DFT results

Q: What does DFT-r2SCAN give for InAl2P3 [Pmn2_1] (remark: without LO-TO splitting)?
A: The highest zone-center phonon frequency is 454 cm⁻¹.

Task: estimate the r²SCAN+D3(BJ)-ATM result for Cs2Rb2BeAsP [R3m].
Answer: lowest optical phonon at the zone centre (negative if imaginary) 33.42 cm⁻¹, mean electronic relative permittivity 4.378 and long-wavelength refractive index (mean over directions) 2.092

Q: What does DFT-HSE06 give for Pb2CdS2Se [P-3m1]?
A: The formation energy is -0.58 eV per atom.

Task: estimate the TM result for Ba2IrO4 [I4/mmm] (-0.5% uniaxial strain along [110]).
Answer: volume 15.3 Å³ per atom

Q: What does DFT-PBEsol give for BaPdH2 [R-3m]?
A: The computed band gap is 0.94 eV.

Q: What does DFT-r2SCAN give for Rb2PdOSe [Imm2]?
A: The volume is 24.1 Å³ per atom.

Task: estimate the DFT (LDA) result for Y2PdAg [P4/mmm] (+1% biaxial strain in the (110) plane) (remark: doubtful).
Answer: mean Fermi velocity 4.623 10⁵ m/s

Q: What does r²SCAN+D3(BJ)-ATM give for TaAu5 [C2/m] (+3% biaxial strain in the (001) plane)?
A: The density of states within about 0.2 eV of the Fermi level is 0.488 states/eV per atom, the energy relative to the unstrained cell is 16.43 meV/atom and the mean in-plane stress, positive in tension is 4.838 GPa.

Q: What does TASK give for MgCdHgTe3 [P-4m2]?
A: The hole mass (harmonic mean over directions) is 0.335 m_e.

Task: estimate the DFT-HSE06 result for AuCuAl2Se4 [I-4] (+1.12% shear strain between [100] and [001]).
Answer: lowest optical phonon at the zone centre (negative if imaginary) 25.36 cm⁻¹

Task: estimate the DFT-PBEsol result for Mg4SSe3 [Pm-3m] (-1% uniaxial strain along [001]).
Answer: computed band gap 1.88 eV

Q: What does PET-OMat-S (machine-learned potential) give for chalcopyrite silver thioaluminate [I-42d] (+1.2% biaxial strain in the (110) plane)?
A: The volume is 21.9 Å³ per atom.
In experiments on unstrained AgAlS2 (I-42d), the volume is 20.80 Å³/atom (diffraction).